| Crystal | Space group | Case | Method | Calculated smallest valence-to-conduction band gap at the same k-point [eV] | measured |
|---|---|---|---|---|---|
| (110)-oriented TiZrO4 surface | I4_1md | slab thickness = 4.7 Å | HSEsol | 5.448 | bulk TiZrO4 (alloy, Pbcn): band gap 3.65 eV (diffuse reflectance at room temperature) |
| Ga2BN3 | Imm2 | (100) surface, 8.8 Å film | vdW-DF2 | 2.095 | - |
| HgPb2O2Cl2 | C2/m | ultrathin sheet, 1-layer | HSE | 4.199 | - |
| (010)-oriented Zn2SrCs2Se4 surface | C2/m | slab thickness = 8.4 Å | GGA-PBEsol | 1.413 | - |
| Sr2ZrSnO6 | P21/c | (010) surface, 11.5 Å film | r2SCAN+D3(BJ)-ATM | 3.239 | - |
| RbNaSe | P4/nmm | (100) surface, 9.6 Å film | HSEsol | 2.571 | - |
| (11-20)-oriented PbS surface | P6_3/mmc | slab thickness = 4.1 Å | HSE | 2.426 | bulk PbS (rocksalt, Fm-3m): smallest direct gap 0.41 eV (300 K) |
| CaLi2I4 | C2/m | - | HSE | 5.120 | - |